{"formula": "SrAl4O7", "sg": "C2/c", "case": "+2% biaxial strain in the (001) plane, other dimensions held", "observed": "SrAl4O7 (C2/c): optical gap = 5.11 eV (powder, doped with 15% Dy3+, combustion synthesis, UV absorption)", "xc": "r²SCAN", "calculated minimum vertical band gap [eV]": 4.164}
{"formula": "cubic Ti3Ru", "sg": "Fm-3m", "xc": "LDA", "volume [Å3/atom]": 14.5}
{"formula": "trigonal CdZn3S3Te", "sg": "P3m1", "case": "-1.5% uniaxial strain along [1-100]", "xc": "PET-MAD-S 1.6 (machine-learned potential)", "volume [Å3/atom]": 23.0}
{"formula": "monoclinic germanium dioxide (GeO2)", "sg": "C2/c", "observed": "GeO2 (rutile, P42/mnm): band gap = 4.68 eV", "xc": "HSE06", "calculated electronic band gap [eV]": 5.19}
{"formula": "rhombohedral LaGaCO", "sg": "R-3m", "xc": "optB88-vdW", "calculated electronic band gap [eV]": 1.14}
{"formula": "RhPt2Ge2", "sg": "P-3m1", "xc": "SevenNet-l3i5 (machine-learned potential)", "lowest optical phonon frequency at Γ (imaginary shown as negative) [cm⁻¹]": 38.42}
{"formula": "ZnV2Te4", "sg": "C2/m", "xc": "r²SCAN", "ρ [g/cm3]": 6.462, "⟨dNN⟩ [Å]": 2.736, "lattice parameter a [Å]": 14.47, "length of lattice vector b [Å]": 4.024, "c-axis lattice parameter [Å]": 6.731, "lattice angle β of the conventional cell [deg]": 117.3}
{"formula": "monoclinic AgGaSTe", "sg": "Cc", "xc": "r²SCAN", "volume [Å3/atom]": 25.8}
{"formula": "monoclinic CsVCl6", "sg": "C2/m", "xc": "PET-OMat-S (machine-learned potential)", "bulk elastic modulus [GPa]": 6}
{"formula": "LaNiCuSi", "sg": "P63mc", "case": "on the lattice of SrNiCuSi", "xc": "PBEsol", "basal-plane resistivity due to electron-phonon scattering at 300 K [micro-ohm cm]": 33.25, "ρc (phonon-limited, 300 K) [micro-ohm cm]": 74.58, "dimensionless electron–phonon coupling λel-ph": 0.681, "electronic mean free path at T = 300 K [nm]": 3.558}
{"formula": "orthorhombic CdPb2S3", "sg": "Immm", "xc": "PBEsol", "lowest optical phonon frequency at Γ (imaginary shown as negative) [cm⁻¹]": -32.05}
{"formula": "rhombohedral Ba2AuO2Br", "sg": "R-3m", "xc": "r²SCAN", "ΔHf [eV/atom]": -2.24}
{"formula": "tetragonal magnesium tin nitride (MgSnN2)", "sg": "I-42d", "xc": "PBEsol", "ΔHf [eV/atom]": -0.45}
{"formula": "monoclinic antimony selenide (Sb2Se3)", "sg": "C2/m", "observed": "Sb2Se3 (Pnma): volume = 27.09 Å³/atom (diffraction)", "xc": "PET-MAD-S 1.6+D3(BJ) (machine-learned potential)", "volume [Å3/atom]": 27.1}
{"formula": "triclinic Mg2ZnCd3Se4Te2", "sg": "P1", "xc": "sX-LDA", "calculated electronic band gap [eV]": 1.74}
{"formula": "orthorhombic ordered Ta1.5Nb1.5C2", "sg": "Amm2", "xc": "r²SCAN", "ΔHf [eV/atom]": -0.26}
{"formula": "orthorhombic TiPd3Au2", "sg": "Cmmm", "xc": "r²SCAN", "remark": "without LO-TO splitting", "highest Γ-point phonon frequency [cm⁻¹]": 221}
{"formula": "monoclinic Ba2CdB2O6", "sg": "C2/m", "xc": "AM05", "mean clamped-ion dielectric constant": 3.590, "static refractive index n(0) averaged over directions": 1.895}
{"formula": "tetragonal ordered Cs0.5Li0.5I", "sg": "P4/nmm", "xc": "HSE06", "calculated electronic band gap [eV]": 4.70}
{"formula": "monoclinic Y6AsPSe4", "sg": "C2/m", "xc": "PBEsol", "longitudinal sound speed in the polycrystalline material [km s⁻¹]": 5.116, "aggregate shear-wave velocity VS [km s⁻¹]": 2.905, "Debye temperature ΘD from the average sound velocity [K]": 338.0}
{"formula": "rhombohedral In3Al2Sb2As3", "sg": "R3m", "xc": "r²SCAN", "ΔHf [eV/atom]": -0.34}
{"formula": "monoclinic CsRbLi2Sn2S4", "sg": "Cm", "xc": "PBEsol", "lowest optical phonon frequency at Γ (imaginary shown as negative) [cm⁻¹]": 24.18, "mean clamped-ion dielectric constant": 5.313, "static refractive index n(0) averaged over directions": 2.305}
{"formula": "tetragonal ZrTiPt2Si2", "sg": "P-4m2", "xc": "r²SCAN", "lattice parameter a [Å]": 4.236, "c-axis lattice parameter [Å]": 5.996, "ρ [g/cm3]": 9.035, "⟨dNN⟩ [Å]": 2.581, "minimum first-shell distance around Pt [Å]": 2.552, "maximum distance from Pt to its first-shell neighbors [Å]": 2.639}
{"formula": "Pb4SSe2Te", "sg": "P4/mmm", "case": "+1% biaxial strain in the (001) plane", "xc": "PET-MAD-S 1.6 (machine-learned potential)", "strain energy per atom [meV per atom]": 2.181, "avg. in-plane stress (+ = tension) [GPa]": 1.121}